r2SCAN predicts that GdScSi₂ in Amm2 has a N(E) within ~0.2 eV of E_F of 0.507 states/eV per atom, a mean magnitude of the group velocity on the Fermi surface of 3.926 10⁵ m/s, a spin polarization near the Fermi level of 0.19 % and a largest atomic spin magnetic moment of 7.114 μB.
PBEsol gives substitutional C on the N site (C_N) (site 4 of 4) in Ge₂HfN₄ in Cc (substitution level 1/16) a lattice parameter a of 6.445 Å, a unit cell dimension b of 9.899 Å, a c lattice constant of 5.887 Å, a mean distance between the dopant and its 3 nearest neighbours of 1.955 Å and a relative change in mean atomic volume of 0.975 %.
PBEsol gives the (110) surface of HfTiC2 in P4/mmm (4.5 Å film) a surface formation energy of 1.9 J/m².
PBEsol gives CdO in Fm3̄m an average volume per atom of 13 Å^3/atom. In the lab, CdO (Fm-3m) shows a volume of 12.94 Å³/atom (diffraction).